DFT results

Within DFT (r2SCAN), InGa4N2As3 (R3m) (at 6 GPa) (remark: without LO-TO splitting) is found to have a highest zone-center phonon frequency of 642 cm⁻¹. Ag1 Hf1 Nb1 O5 (C2/c) was studied in hybrid DFT (HSE06), where its calculated band gap equals 3.82 eV. Al4 Pt2 Ru1 (R3̄m) was studied in DFT (r2SCAN), where its lattice constant a equals 4.213 Å, its lattice constant c equals 20.60 Å, its density equals 9.426 g/cm³, its mean distance to the nearest neighbour equals 2.541 Å, its shortest distance from Ru to its first shell of neighbours equals 2.600 Å and its longest distance from Ru to its first shell of neighbours equals 2.975 Å. Hf3 In1 Zn2 (P4/mmm) (+1% uniaxial strain along [001], other dimensions held) was studied in WC, where its density of states within about 0.2 eV of the Fermi level equals 0.758 states/eV per atom. Cd2 Ge1 P4 Sn1 (I4̄) (+3.6% biaxial strain in the (100) plane) was studied in MACE-MPA-0+D3(BJ) (machine-learned potential), where its energy relative to the unstrained cell equals 12.43 meV/atom and its mean in-plane stress, positive in tension equals 2.288 GPa. Pb2O3 (P21/c) was studied in MACE-MPA-0 (machine-learned potential), where its volume equals 16.4 Å³ per atom. As measured, it has a volume of 15.28 Å³/atom (diffraction). Within DFT (PBEsol), Au1 Ba2 Ca1 Sr1 (P4/mmm) is found to have an elastic constant C33 of 34.86 GPa, an elastic constant C44 of 9.45 GPa, a Drude plasma energy (mean over directions) of 2.436 eV, a Drude plasma energy (in the basal plane) of 2.424 eV, a Drude plasma energy (along c) of 2.460 eV and a resistivity times mean free path, ρλ (mean over directions) of 33.79 10⁻¹⁶ Ω m². Ca1 Mg1 S2 (P4/mmm) was studied in DFT (LDA) (remark: doubtful: it includes the strain energy of another functional's geometry), where its energy relative to the R-3m structure equals 48.67 meV/atom. Al4PAs3 (C2/m) was studied in BEEF-vdW, where its volume equals 18.1 Å³ per atom. Within hybrid DFT (HSE06), Ca1 Pb1 Se2 (R3̄m) is found to have a formation energy of -1.39 eV per atom. Within hybrid DFT (HSE06), Ba1 Ga1 Hg1 Pd1 (R3m) is found to have an elastic constant C13 of 33.89 GPa, an elastic constant C33 of 61.15 GPa, an elastic constant C44 of 14.14 GPa, a Poisson's ratio (Hill average) of 0.349, a longitudinal speed of sound in a polycrystal of 2.949 km/s and a transverse speed of sound in a polycrystal of 1.420 km/s. Within DFT (r2SCAN), Ca3 Cu2 Fe1 O6 (C2/m) is found to have a mean distance from Cu to its 4 nearest neighbours of 1.963 Å and a mean distance from Fe to its 4 nearest neighbours of 1.854 Å. Within DFT (r2SCAN), La2 O6 Sn1 Sr1 (R3̄) (-4.5% uniaxial strain along [11-20]) is found to have a volume of 15.4 Å³ per atom. L12 MnNi3 (Pm-3m) (-2% uniaxial strain along [110]) was studied in PET-OMat-S (machine-learned potential) (remark: without LO-TO splitting), where its highest zone-center phonon frequency equals 297 cm⁻¹. Be1 Cd1 P4 Sn2 (I4̄) was studied in TASK, where its mean electron effective mass equals 0.27 electron masses. S1 Sr3 Te2 (I4/mmm) was studied in PBEsol+D3(BJ), where its formation energy equals -1.90 eV per atom. Sc2 Ti1 Zn6 (P6/mmm) was studied in DFT (PBEsol) (remark: without LO-TO splitting), where its highest zone-center phonon frequency equals 251 cm⁻¹. Within hybrid DFT (HSE06), PbP (C2/m) is found to have a calculated band gap of 0.00 eV. Mg1 S1 Se5 Zn5 (Cm) was studied in SevenNet-0 (machine-learned potential), where its formation energy equals -0.69 eV per atom. Bi6 Ga5 In1 (P3m1) (-1% biaxial strain in the (0001) plane) was studied in DFT (r2SCAN) (remark: doubtful: differences from other cells or methods may come from unequal k-meshes, smearings or other settings), where its lowest optical phonon at the zone centre (negative if imaginary) equals 20.07 cm⁻¹. Within DFT (r2SCAN), Mo1 N2 Zn1 (P6₃/mmc) (-1.5% biaxial strain in the (10-10) plane) (remark: without LO-TO splitting) is found to have a highest zone-center phonon frequency of 758 cm⁻¹. C1 Si1 Sn6 (P3m1) (-0.75% biaxial strain in the (0001) plane) was studied in PET-OMat-S (machine-learned potential) (remark: without LO-TO splitting), where its highest zone-center phonon frequency equals 493 cm⁻¹. Within DFT (PBEsol), Cu1 Sn5 (Cmmm) is found to have a lowest optical phonon at the zone centre (negative if imaginary) of -52.40 cm⁻¹. Li2RuBr6 (R-3) was studied in DFT (r2SCAN), where its largest spin moment on one atom equals 1.438 μB.